Calculated properties

layered hexagonal (held flat) ZnO with Mg on 8.33% of the cation sites, stress-free, one quasi-random Zn44Mg4O48 cell / DFT-LDA (remark: not checked against measurements) / a-axis lattice parameter 3.379 Å / lattice parameter c 4.394 Å
cubic zinc-blende AlN with 41.7% of the cations substituted by Cr, zero external stress, random alloy modelled by one Al28Cr20N48 SQS / r2SCAN meta-GGA (remark: not checked against measurements; an electronic state is unsure) / a-axis lattice parameter 4.417 Å
layered hexagonal (held flat) GaN with Gd on 8.33% of the cation sites, clamped to the wurtzite phase's (0001) plane at 0% biaxial strain, one quasi-random Ga44Gd4N48 cell / DFT (PBEsol) (remark: not checked against measurements) / a-axis lattice parameter 3.239 Å / lattice parameter c 5.158 Å
orthorhombic LaPt (space group No. 63), cell edges ordered a < c < b / RPBE / a-axis length 4.033 Å / b 11.293 Å / c 4.616 Å; vs measured: a = 3.974, b = 11.037, c = 4.558 Å (on the paper's own axes)
Ti2AlC MAX phase (space group P63/mmc) / r2SCAN meta-GGA / a-axis length 3.0549 Å / c 13.7153 Å; vs measured: a = 3.04, c = 13.6 Å (MAX phase)
Heusler Ni2ZrAl / r2SCAN meta-GGA (remark: the lattice has imaginary phonons at 295 K in one or more functionals) / a-axis length 6.084 Å; vs measured: a = 6.12 Å
layered hexagonal GaN alloyed with Lu (8.33% of the cation sublattice), flat layers imposed, pinned to the wurtzite polymorph's (0001) surface mesh, biaxial in-plane strain of +3%, cation disorder from a single Ga44Lu4N48 SQS / DFT-LDA (remark: not checked against measurements) / a-axis lattice parameter 3.291 Å / lattice parameter c 4.734 Å
zinc blende GaN co-doped with 16.7% Mg and 8.33% Nb on the cation sites, zero external stress, random alloy modelled by one Ga36Mg8Nb4N48 SQS / DFT-LDA (remark: not checked against measurements) / a-axis lattice parameter 4.521 Å
polar orthorhombic (Pca21) ZrO2 with Sr on 3.12% of the cation sites and compensating vacancies on 1.56% of the O sites, stress-free, one quasi-random Zr31SrO63 cell / r2SCAN meta-GGA (remark: not checked against measurements) / a-axis lattice parameter 5.297 Å / lattice parameter b 5.078 Å / lattice parameter c 5.121 Å
Mo (space group Im-3m), under a constant hydrostatic pressure of 8 GPa / RPBE / a-axis length 3.144 Å; vs measured: Mo (bcc, Im-3m) at ambient pressure: a = 3.147 Å (powder, 298 K, filings annealed 1000 C for 3 h)
layered hexagonal ZnO alloyed with Be (25% of the cation sublattice), flat layers imposed, zero external stress, random alloy modelled by one Zn36Be12O48 SQS / r2SCAN meta-GGA (remark: not checked against measurements) / a-axis lattice parameter 3.210 Å / lattice parameter c 4.687 Å
polar orthorhombic (Pca21) Hf0.5Zr0.5O2 with Y on 6.25% of the cation sites and compensating vacancies on 1.56% of the O sites, (111) film at +3% biaxial strain, one quasi-random Hf15Zr15Y2O63 cell / r2SCAN meta-GGA (remark: not checked against measurements) / a-axis lattice parameter 5.341 Å / lattice parameter b 5.139 Å / lattice parameter c 5.148 Å